DFT results

compound & symmetry & case & measured & functional & remark & result \\
\hline
pyrite-type OsSe$_2$ & - & - & volume = 17.52 Å³/atom (diffraction) & DFT-r2SCAN & - & volume per atom 17.8 Å^3/atom \\
zinc-blende InAs & F-43m & - & bulk modulus = 60 GPa (zincblende) & DFT-PBEsol & - & incompressibility 56 GPa \\
MoNb$_2$CN$_2$ & P$\bar{6}$m2 & - & - & PBEsol+SOC & doubtful: it includes the strain energy of another functional's geometry & ΔH$_f$ -0.80 eV/atom \\
YP & Fm$\bar{3}$m, #225 & - & volume = 22.57 Å³/atom (diffraction) & rev-vdW-DF2 & - & volume per atom 22.5 Å^3/atom \\
GaAs & - & at 0.5 GPa & GaAs (F-43m) at ambient pressure: band gap = 1.43 eV (bulk) & HSE06@PBE & - & theoretical minimum direct energy gap 1.323 eV \\
hexagonal diamond Si & P63/mmc & at 8 GPa & Si (4-layer polytype, P63/mmc) at ambient pressure: band gap = 1.2 eV (optical transmission) & WC & - & theoretical bandgap energy 0.18 eV \\
Ti$_2$HfCN$_2$ & I4mm, #107 & - & - & DFT-PBEsol & - & incompressibility 274 GPa \\
cubic BAs & - & under uniaxial strain of +4.5% in the [111] direction & unstrained BAs (cubic, F-43m): Young's modulus = 388 GPa (single crystal); unstrained BAs (zinc blende, F-43m): shear modulus = 128 GPa (single crystal, from measured elastic constants) & DFT-PBEsol & - & harmonic mean of the directional hole effective masses 0.241 m_e; G$_{VRH}$ 121.4 GPa; Hill-averaged Young's modulus 271.9 GPa; total energy per atom referenced to zero strain 26.26 meV per atom; applied uniaxial stress (σ > 0 for tension) 13.40 GPa \\
Hf$_2$CN & R$\bar{3}$m, #166 & - & - & DFT-r2SCAN & - & volume per atom 12.1 Å^3/atom \\
TaWTi$_2$ & F$\bar{4}$3m, #216 & - & - & PW91 & doubtful & total magnetic moment per atom 0.34 μ_B/atom \\
Ga-I & - & - & - & DFT (LDA) & - & density of states N(E) averaged over approximately E$_F$ ± 0.2 eV 0.218 states/eV per atom; average Fermi velocity 7.881 10⁵ m/s \\
reidite-type HfSiO$_4$ & - & - & HfSiO4 (I41/amd): volume = 10.73 Å³/atom (diffraction) & PET-OMAD-S (machine-learned potential) & - & volume per atom 9.6 Å^3/atom \\
Na3AgBr4 & Pm-3m & - & - & r2SCAN+D3(BJ) & - & effective mass of electrons 0.29 m_e \\
delafossite CuRhO$_2$ & R$\bar{3}$m, #166 & (0001)-plane biaxial strain: +1.6% & unstrained CuRhO2 (R-3m): a = 3.082, c = 17.094 Å (powder X-ray diffraction at room temperature) & DFT-r2SCAN & - & unit-cell edge length a 3.139 Å; unit-cell parameter c 16.87 Å; D$_{calc}$ 6.869 g/cc; average distance from each atom to its closest neighbor 1.887 Å; minimum first-shell distance around Rh 2.061 Å; largest Rh–ligand distance in the first coordination shell 2.061 Å \\
CoNiGe2 & P4/mmm & on the lattice of CoNiSi2 & - & DFT (LDA) & - & density of states N(E) averaged over approximately E$_F$ ± 0.2 eV 0.571 states/eV per atom; average Fermi velocity 4.368 10⁵ m/s \\
LaP & P63/mmc & - & LaP (Fm-3m): bulk modulus = 67 GPa & DFT-PBEsol & - & incompressibility 72 GPa \\
C15 CaIr$_2$ & Fd$\bar{3}$m, #227 & - & - & DFT (LDA) & - & volume per atom 17.1 Å^3/atom \\
BeZnS$_2$ & P3m1, #156 & under uniaxial strain of +3% in the [0001] direction & - & DFT-PBEsol & - & volume per atom 17.0 Å^3/atom \\
YNiSb & F-43m & - & thermal conductivity = 2.3 W/(m K) (300 K, lattice part) & DFT-PBEsol & - & lowest optical-branch frequency at the BZ center (negative for an imaginary mode) 172.9 cm⁻¹; isotropic average of the lattice thermal conductivity tensor at 300 K 9.577 W/(m K); average lattice thermal conductivity of the isotopically pure crystal at 300 K 9.839 W/(m K) \\
NaCl-type SrO & - & (001)-plane biaxial strain: -2% & unstrained SrO (Fm-3m): band gap = 5.7 eV & GW (G0W0@PBE) & - & theoretical bandgap energy 4.84 eV \\
AuAgIn & F-43m & - & - & DFT-r2SCAN & - & density of states N(E) averaged over approximately E$_F$ ± 0.2 eV 0.385 states/eV per atom; average Fermi velocity 11.37 10⁵ m/s \\
ordered Ga$_{0.5}$Al$_{0.5}$N & R3m, #160 & - & - & CHGNet 0.3.0 (machine-learned potential) & without LO-TO splitting & maximum zone-center phonon frequency (no LO-TO splitting) 645 cm⁻¹ \\
YAl$_2$N$_3$ & P$\bar{3}$m1, #164 & - & - & PET-MAD-S 1.6 (machine-learned potential) & - & volume per atom 10.3 Å^3/atom \\
TiS$_2$ & I4$_1$/amd, #141 & - & TiS2 (hexagonal, P-3m1): formation enthalpy = -407.1 kJ/mol (298 K) & DFT-PBEsol & - & ΔH$_f$ -1.19 eV/atom \\